Calculated properties

We ran PBEsol on Pb2ZrSnO6 (Fm-3m) and found that its cell volume per atom is 13.8 Å3/atom. We ran PBEsol on GdFe4Al8 intermetallic (I4/mmm) ((001) plane strained biaxially by -0.8%) and found that its cell volume per atom is 14.1 Å3/atom. When AlCuGeSe4 (I-4) ((100) plane strained biaxially by -2%) is calculated with PET-MAD-S 1.6 (machine-learned potential), the cell volume per atom is 23.0 Å3/atom. We ran PBEsol on CoAl (P63/mmc) (spins ferromagnetic) and found that its cell volume per atom is 12.0 Å3/atom. We ran MACE-MPA-0 (machine-learned potential) on magnesium vanadium nitride (Mg4VN4) (P-43m) and found that its cell volume per atom is 12.3 Å3/atom. Experiment gives InTe (Fm-3m) at ambient pressure a volume of 29.22 Å³/atom (diffraction). When InTe (Fm-3m) (at 1 GPa) is calculated with PBEsol, the cell volume per atom is 28.4 Å3/atom. When tantalum rhenium molybdenum phosphide (TaReMo2P4) (Pmm2) is calculated with PET-MAD-S 1.6 (machine-learned potential), the cell volume per atom is 14.6 Å3/atom. When ZnCdC2O6 (R-3) is calculated with PET-OMAD-S+D3(BJ) (machine-learned potential), the cell volume per atom is 10.2 Å3/atom. As measured, unstrained Na9Sn4 (Cmcm) has a volume of 28.99 Å³/atom (diffraction). We ran PBEsol on Na9Sn4 intermetallic (Cmcm) ((001) plane strained biaxially by +2%) and found that its cell volume per atom is 28.8 Å3/atom. When ordered Cd0.1Zn0.9 (Amm2) ((001) plane strained biaxially by +1.5%) is calculated with r²SCAN, the cell volume per atom is 15.2 Å3/atom. Experiment gives BiO4P (P21/m) a volume of 13.44 Å³/atom (diffraction). We ran r²SCAN on BiO4P (Cmcm) and found that its cell volume per atom is 13.4 Å3/atom. We ran LDA on ordered ReS1.5Se0.5 (P3m1) and found that its cell volume per atom is 16.8 Å3/atom. As measured, unstrained CuFeSe2 (P-42c) has a volume of 21.12 Å³/atom (diffraction). We ran PBE on copper iron selenide (CuFeSe2) (P3m1) ((0001) plane strained biaxially by +0.75%) and found that its cell volume per atom is 21.7 Å3/atom. Experiment gives DyCo2Si2 (I4/mmm) a volume of 14.71 Å³/atom (diffraction). We ran PET-OMat-S (machine-learned potential) on dysprosium cobalt silicide (DyCo2Si2) (I4/mmm) and found that its cell volume per atom is 14.6 Å3/atom. Measurements on unstrained PbZrO3 (Pbam) find a volume of 14.27 Å³/atom (100 K, diffraction). When lead zirconium oxide (PbZrO3) (P4mm) ((001) plane strained biaxially by +1.5%) is calculated with LAK, the cell volume per atom is 15.2 Å3/atom. When ordered In0.5Ga0.5N (P3m1) is calculated with r2SCAN+rVV10, the cell volume per atom is 13.3 Å3/atom. We ran PET-OMat-S (machine-learned potential) on Pd2Au3 intermetallic (P4/mmm) and found that its cell volume per atom is 16.9 Å3/atom. When GeO4Te (Cmmm) (under 5 GPa pressure) is calculated with PBE, the cell volume per atom is 12.2 Å3/atom. We ran PBE on nickel platinum silicide (Ni4Pt2Si3) (Amm2) (-0.5% [010] uniaxial strain) and found that its cell volume per atom is 12.8 Å3/atom. We ran PET-OMAD-S (machine-learned potential) on defect chalcopyrite Ga2Se4Zn and found that its cell volume per atom is 23.5 Å3/atom. When TiCoSi (P-62m) is calculated with PET-OMat-S (machine-learned potential), the cell volume per atom is 13.0 Å3/atom. We ran PBE on WGeSi2O8 (C2/m) (+1% uniaxial strain along [010]) and found that its cell volume per atom is 9.6 Å3/atom. When cubic Ba2BiO6Ta (Fm-3m) (+1% [111] uniaxial strain) is calculated with AM05, the cell volume per atom is 15.9 Å3/atom. Experiment gives GaP (F-43m) a volume of 20.24 Å³/atom (diffraction). When wurtzite GaP (P63mc) is calculated with PBE, the cell volume per atom is 20.8 Å3/atom.